DFT results

formula & space group & functional & result & measured \\
\hline
PtSnS₂SeTe & No. 8 & r²SCAN+D3(BJ) & density 6.920 g/cm³; mean distance to the nearest neighbour 2.503 Å; mean distance from Pt to its 6 nearest neighbours 2.527 Å; mean distance from Sn to its 6 nearest neighbours 2.671 Å & - \\
In₄SnTe₇ & No. 164 & r²SCAN+rVV10 & density 6.498 g/cm³; mean distance to the nearest neighbour 2.951 Å; lattice constant a 4.277 Å; lattice constant c 23.73 Å; mean distance from the Te site to its first shell of neighbours 3.036 Å & - \\
Zn₂HgCdTe₃Se & No. 8 & HSE06 & density 6.164 g/cm³; mean distance to the nearest neighbour 2.625 Å; lattice constant a 8.823 Å; lattice constant b 8.791 Å; lattice constant c 6.291 Å; β of the conventional cell 90.17 ° & - \\
zirconium nickel tin (ZrNiSn) & No. 186 & r2SCAN & density 8.046 g/cm³; mean distance to the nearest neighbour 2.631 Å; lattice constant a 4.310 Å; lattice constant c 6.893 Å; mean distance from the Ni site to its 7 nearest neighbours 2.645 Å & ZrNiSn (MgAgAs type, F-43m): density 7.81 g/cm³ (X-ray density, X-ray powder diffraction) \\
rhodium aluminide (RhAl) & No. 67 & r2SCAN & density 7.827 g/cm³; mean distance to the nearest neighbour 2.551 Å; lattice constant a 5.391 Å; lattice constant b 7.910 Å; lattice constant c 5.170 Å; mean distance from the Rh site to its 12 nearest neighbours 2.722 Å & RhAl (Pm-3m): density 8.1 g/cm³ (X-ray) \\
Au₄Nb & No. 69 & r2SCAN & density 16.70 g/cm³; mean distance to the nearest neighbour 2.890 Å; mean distance from Nb to its 12 nearest neighbours 2.887 Å & - \\
CuSrSeF & No. 129 & r2SCAN & density 5.689 g/cm³; mean distance to the nearest neighbour 2.497 Å; lattice constant a 4.054 Å; lattice constant c 8.848 Å; mean distance from the Se site to its 4 nearest neighbours 2.514 Å & a = 4.063, c = 8.842 Å (diffraction) \\
InY₂Si & No. 38 & r2SCAN & density 5.318 g/cm³; mean distance to the nearest neighbour 2.880 Å; lattice constant a 4.094 Å; lattice constant b 4.429 Å; lattice constant c 11.05 Å; mean distance from the Si site to its 9 nearest neighbours 3.049 Å & - \\